Computed values

[GLLB-SC] rutile titanium dioxide: calculated VBM–CBM gap = 3.74 eV; vs experimental value: band gap 3.1 eV (rutile, bulk)
[PBE+U+D3(BJ)-ATM] zirconium germanate (P4/nbm) (remark: doubtful): hole eff. mass (directional harmonic avg.) = 2.568 m0
[PBE] Sr2HfRuO6 (P4/mmm), +3% biaxial strain in the (110) plane (remark: doubtful): elastic strain energy = 25.44 meV/atom
[PBEsol] Ge1 O8 Si1 Sn2 (I-4): volume = 10.1 Å³/atom
[PBE+D3(BJ)] pyrite-type iron diselenide: volume = 15.5 Å³/atom; vs experimental value: FeSe2 (Pnnm): volume 16.61 Å³/atom (diffraction)
[rVV10] trigonal Se (P3121) (remark: without LO-TO splitting): highest phonon wavenumber at q = 0 (without LO–TO splitting) = 193 cm^-1; vs experimental value: highest zone-centre phonon 237 cm⁻¹ (trigonal, A1 Raman)
[PET-OMat-S (machine-learned potential)] K1 P4 Sc3 V1 (P-43m), -1.2% biaxial strain in the (001) plane: elastic strain energy = 1.436 meV/atom, ⟨σ_∥⟩ (tension positive) = -0.721 GPa
[PBE] Co1 Ni1 Si2 (Pmn21), +1% biaxial strain in the (100) plane: lattice constant a = 3.104 angstrom, b lattice parameter = 5.274 angstrom, c lattice constant = 5.859 angstrom, mass per unit volume = 6.017 g/cc, average nearest-neighbor distance = 2.284 angstrom, minimum distance from Co to its nearest neighbors = 2.298 angstrom
[SCAN] Hf1 O6 Pb2 Ti1 (P4mm), +1% biaxial strain in the (001) plane: hole eff. mass (directional harmonic avg.) = 0.554 m0, elastic strain energy = 2.028 meV/atom, ⟨σ_∥⟩ (tension positive) = 2.560 GPa
[PBEsol] wurtzite magnesium oxide, +2% biaxial strain in the (11-20) plane: static k value = 6.1; vs experimental value: unstrained MgO (phase not stated): static permittivity 9.6 (77 K, microwave, typical value)
[r2SCAN+rVV10] Fe1 Ni3 (Fm-3m) (remark: doubtful: it includes the strain energy of another functional's geometry): formation energy from the elements = 0.02 eV/atom
[GFN1-xTB (tight binding)] W2MoVS8 (Pmm2): volume = 16.7 Å³/atom
[PBE] Co1 Mn1 O1 S1 (Cm), -2% uniaxial strain along [010]: magnetization M = 0.00 μB/atom
[GW (G0W0@PBE)] LiPF6 (R-3): calculated VBM–CBM gap = 12.99 eV
[PBEsol] Ba2 O6 Sn1 Zr1 (P4/mmm), -1.2% biaxial strain in the (001) plane (remark: without LO-TO splitting): highest phonon wavenumber at q = 0 (without LO–TO splitting) = 697 cm^-1
[MACE-MPA-0 (machine-learned potential)] B2 Co1 Fe2 Pt1 (Fmm2) (remark: without LO-TO splitting): highest phonon wavenumber at q = 0 (without LO–TO splitting) = 525 cm^-1
[PBEsol] zinc-blende tin carbide: volume = 16.0 Å³/atom
[r2SCAN] Si6C4SnGe (P1), +0.5% biaxial strain in the (001) plane: DOS within ~0.4 eV of E_F = 0.193 states/eV per atom, elastic strain energy = 0.529 meV/atom, ⟨σ_∥⟩ (tension positive) = 1.326 GPa
[MACE-MPA-0 (machine-learned potential)] Ga5AlP5As (Cm), at 0.5 GPa: volume = 21.1 Å³/atom
[PET-MAD-S 1.6 (machine-learned potential)] Al2 Cu7 Ga2 (P-6m2): volume = 13.1 Å³/atom
[PBE] Hf1 O6 Pb2 Zr1 (Pmm2): volume = 14.8 Å³/atom
[Tersoff (force field)] hexagonal diamond silicon (P63/mmc): volume = 20.0 Å³/atom; vs experimental value: Si (Fd-3m): volume 20.02 Å³/atom (diffraction)
[PBEsol] Si2GeSn (Pmm2), +3% uniaxial strain along [001], other dimensions held: average nearest-neighbor distance = 2.472 angstrom, minimum distance from Sn to its nearest neighbors = 2.592 angstrom, maximum first-shell bond length around tin = 2.624 angstrom
[PBE] In3 Pd8 Sb1 (P-6m2): mass per unit volume = 10.58 g/cc, average nearest-neighbor distance = 2.713 angstrom, lattice constant a = 4.577 angstrom, c lattice constant = 11.40 angstrom, mean bond length between the Sb site and its 11 nearest neighbours = 2.862 angstrom
[PBEsol] antiperovskite Cr3GaN (Pm-3m), -1.2% biaxial strain in the (001) plane: volume = 10.6 Å³/atom
[LDA+U] MnPSe3 (C2/m), on the lattice of MnPS3: largest single-site spin moment (m_max) = 4.312 μ_B; vs experimental value: unstrained MnPSe3 (layered rhombohedral, R-3): ordered moment 4.666 μB (powder, for Mn, 15 K, neutron magnetic PDF)
[r2SCAN] Cd1 Ge1 Mg1 O6 Sn1 (R3), +3% biaxial strain in the (0001) plane, other dimensions held: average electron effective mass = 0.23 m0
[rVV10] NbZrS2Te2 (P-6m2): DOS within ~0.2 eV of E_F = 1.059 states/eV per atom
[r2SCAN] Co1 Rh1 (R-3m): magnetization M = 1.38 μB/atom
[rev-vdW-DF2] Ge2 Se1 Te1 (Pmc21), -1.2% uniaxial strain along [100] (remark: doubtful): elastic strain energy = 0.512 meV/atom
[PBEsol] lithium niobate (Pna21): average electron effective mass = 0.79 m0
[r2SCAN] N4 Nb1 Ta2 Ti1 (R3m), at 8 GPa: lattice constant a = 3.051 angstrom, c lattice constant = 30.20 angstrom, mass per unit volume = 11.43 g/cc, average nearest-neighbor distance = 2.147 angstrom, minimum distance from Ta to its nearest neighbors = 2.154 angstrom, maximum first-shell bond length around tantalum = 2.176 angstrom